DFT results

CdZn3S2Se2 (P3m1), at 6 GPa by PBE -> lowest optical phonon at the zone centre (negative if imaginary) 26.15 cm⁻¹
orthorhombic KYNiO3 (Imm2, no. 44) by PET-OMAD-S (machine-learned potential) -> volume 13 Å³ per atom
tetragonal CuAgCl2 (P-4m2, no. 115), at 2 GPa by PBEsol -> lattice constant a 3.668 Å, density 4.874 g/cm³, mean distance to the nearest neighbour 2.330 Å, shortest distance from Cl to its first shell of neighbours 2.264 Å, longest distance from Cl to its first shell of neighbours 2.528 Å, change in volume -4.386 %
rhombohedral MoCuAl10 (R-3, no. 148) by EAM (force field) -> lowest optical phonon at the zone centre (negative if imaginary) 61.95 cm⁻¹
WSSe, sheet, -1.2% biaxial strain in its plane by Stillinger-Weber (force field) (remark: without LO-TO splitting) -> highest zone-center phonon frequency 482 cm⁻¹
monoclinic ordered Mg0.25Hg0.25Zn0.5O (Cm, no. 8) by MACE-MPA-0 (machine-learned potential) (remark: without LO-TO splitting) -> highest zone-center phonon frequency 497 cm⁻¹
orthorhombic CoCu (Pmm2, no. 25), +1.5% biaxial strain in the (001) plane by MEAM (force field) -> energy relative to the unstrained cell 4.030 meV/atom, mean in-plane stress, positive in tension 4.420 GPa
CaAl2HfO6 (P4/mmm), on the lattice of SrAl2HfO6 by r2SCAN -> mean distance to the nearest neighbour 1.978 Å, mean distance from the Ca site to its 12 nearest neighbours 2.709 Å
orthorhombic HfMgZn4 (Pmma, no. 51), +0.75% biaxial strain in the (001) plane by PBE -> volume 17 Å³ per atom
monoclinic Y3Ga2Al3N8 (Pm, no. 6) by LDA -> hole mass (harmonic mean over directions) 1.481 m_e
cubic niobium iron antimonide (F-43m, no. 216), +2.25% shear strain between [001] and [110] by PBEsol (remark: without LO-TO splitting) -> highest zone-center phonon frequency 279 cm⁻¹
ε-indium monoselenide (P-6m2, no. 187), +2% biaxial strain in the (0001) plane by PBE+D3(BJ) -> energy relative to the unstrained cell 4.670 meV/atom, mean in-plane stress, positive in tension 1.331 GPa
NbWTe4, sheet, +1% biaxial strain in its plane by LDA -> work function 5.2 eV
L12 MnZn3 (Pm-3m) by LDA (VWN) (remark: not the ground state) -> density of states within about 0.2 eV of the Fermi level 0.601 states/eV per atom, mean Fermi velocity 4.650 10⁵ m/s, spin polarisation near the Fermi level -24.57 %, largest spin moment on one atom 2.704 μB [lab value: MnZn3 (α): ordered moment = 2.5 μB (for Mn, neutron diffraction)]
hexagonal tantalum phosphide (P-6m2, no. 187), on the lattice of MoP by PW91 -> density of states within about 0.2 eV of the Fermi level 0.152 states/eV per atom, mean Fermi velocity 4.668 10⁵ m/s
CdZnTe2 (P3m1) by r2SCAN -> mean electron effective mass 0.11 electron masses
zincblende boron phosphide by PBE+D3 -> theoretical smallest direct gap 3.452 eV [lab value: BP (F-43m): smallest direct gap = 4.25 eV (film, photo- and electroreflectance)]
monoclinic GaAl6NAs6 (Cm, no. 8) by PBEsol (remark: doubtful) -> mean electron effective mass 0.11 electron masses
rhombohedral PdAu (R-3m, no. 166), +2.4% uniaxial strain along [1-100], other dimensions held by PBE (remark: doubtful: the average over energy may be far from the value at the Fermi level itself, and can even change the other way) -> density of states within about 0.2 eV of the Fermi level 0.674 states/eV per atom
greenockite (cadmium sulfide) by PBE (remark: without LO-TO splitting) -> highest zone-center phonon frequency 282 cm⁻¹ [lab value: CdS (F-43m): highest zone-centre phonon = 246 cm⁻¹ (film, 4.1 nm, 100 K, in situ resonant Raman)]
InBP2 (R3m), +3% biaxial strain in the (10-10) plane by PBE -> lattice constant a 3.658 Å, lattice constant c 38.87 Å, density 4.049 g/cm³, mean distance to the nearest neighbour 2.191 Å, shortest distance from In to its first shell of neighbours 2.477 Å, longest distance from In to its first shell of neighbours 2.636 Å
Ta3VO10 (Amm2), +4.5% shear strain between [001] and [100] by r2SCAN -> energy relative to the unstrained cell -0.927 meV/atom, shear stress -0.171 GPa
monoclinic ordered Hf0.5Zr0.5Si0.5Ge0.5 (Pm, no. 6) by r2SCAN -> lattice constant a 5.320 Å, lattice constant b 3.783 Å, lattice constant c 7.547 Å, density 8.646 g/cm³, mean distance to the nearest neighbour 2.613 Å, β of the conventional cell 110.5 °
monoclinic aluminum tantalate (C2/c, no. 15) by SevenNet-0 (machine-learned potential) -> energy relative to the P-4m2 structure -157.4 meV/atom
rhombohedral In4Cr3FeO8 (R-3m, no. 166) by PBE+U -> net magnetic moment 0.2 μB per atom
trigonal Ge2SbGaTe5 (P3m1, no. 156) by PBEsol (remark: doubtful: it includes the strain energy of another functional's geometry) -> formation energy -0.1 eV per atom
tetragonal iron (I4/mmm, no. 139), +1% biaxial strain in the (001) plane by PBE -> volume 11 Å³ per atom [lab value: unstrained Fe (Im-3m): volume = 11.76 Å³/atom (298 K, diffraction)]
trigonal Mg3MnZn2O6 (P3m1, no. 156), P3m1 order with 25% unlike pairs by HSE06 (remark: not the ground state) -> net magnetic moment 0.4 μB per atom
monoclinic ordered Ta1.6Nb0.4C (C2/m, no. 12) by r2SCAN -> density of states within about 0.4 eV of the Fermi level 0.262 states/eV per atom
monoclinic MoRh5 (Cm, no. 8) by PET-OMat-S (machine-learned potential) -> volume 14 Å³ per atom
GaAlP2 (P3m1) by PBEsol -> hole mass (harmonic mean over directions) 0.319 m_e
PdAsSe (Immm) by r2SCAN+rVV10 -> density of states within about 0.2 eV of the Fermi level 0.517 states/eV per atom